crystal & symmetry & system & method & remark & result & experiment \\
\hline
CuIn$_2$PS$_2$ & I$\bar{4}$m2, No. 119 & (100) face, 8.0 Å thin film & revPBE & doubtful: it includes the strain energy of another functional's geometry & surface energy 0.37 J/m² & - \\
WIrO4 & I41md & neutral W vacancy, 24-atom cell & r2SCAN+SOC & - & near-Fermi-level density of states (DOS, window half-width ≈ 0.4 eV) 0.343 states/eV per atom & - \\
Sn$_3$S$_2$Se$_4$ & R3, No. 146 & - & r2SCAN+D3(BJ) & - & lattice constant a 6.529 angstrom; cell parameter along the c axis 18.43 angstrom; density 5.389 g cm⁻³; ⟨d$_{NN}$⟩ 2.639 angstrom; mean interlayer spacing ⟨d⟩ 6.144 angstrom & - \\
Sc4YN5 & C2/m & - & PET-MAD-S 1.6 (machine-learned potential) & - & cell volume per atom 11.9 A^3/atom & - \\
WMo & Cmmm, No. 65 & (100) face, 11.0 Å thin film & PBE & doubtful: it includes the strain energy of another functional's geometry & surface energy 3.62 J/m² & - \\
Si$_2$CGe & R3m, No. 160 & (11$\bar{2}$0) face, 5.2 Å thin film & PBE & - & ⟨d$_{NN}$⟩ 2.008 angstrom; vertical distance between the film's topmost and bottommost nuclei 4.777 angstrom; minimum distance between any two atoms 1.811 angstrom & - \\
CsRbLiInCl6 & F-43m & - & revPBE & - & CBM effective mass 0.50 m_0 & - \\
W$_3$MoGeSi$_7$ & I4mm, No. 107 & neutral Si-site vacancy (VSi) (next to 1 Ge, 4 Si and 5 W), supercell size: 24 atoms, reference: pure elements & PBEsol & doubtful: it includes the strain energy of another functional's geometry & E$_{form}$ 2.97 eV & - \\
FeB-type TiSi & Pnma & - & PBEsol & - & lattice constant a 6.461 angstrom; unit cell dimension b 3.625 angstrom; cell parameter along the c axis 4.968 angstrom; density 4.336 g cm⁻³; ⟨d$_{NN}$⟩ 2.470 angstrom; minimum distance between any two atoms 2.394 angstrom & a = 6.55, b = 3.64, c = 4.99 Å (published cell of synthetic TiSi, on the paper's own axes), density 4.34 g/cm³ (FeB type) \\
NaSr$_3$SbO$_6$ & R$\bar{3}$c, No. 167 & - & PBE+D4 & - & formation energy from the elements -2.45 eV atom⁻¹ & - \\
SnS (tin monosulfide) & Pnma, No. 62 & (010) face, 8.0 Å thin film & HSE06 & - & E$_{vac}$ − E$_{VBM}$ 5.48 eV & SnS (Pnma): ionisation energy 4.71 eV (single crystal, 300 K, XPS) \\
La4MgOS6 & P63mc & neutral Mg-on-La antisite (10-fold site), 24-atom cell & PBE & doubtful & total spin moment m$_s$ of the cell 0.001 Bohr magnetons; maximum site-projected spin moment 0.000 Bohr magnetons & - \\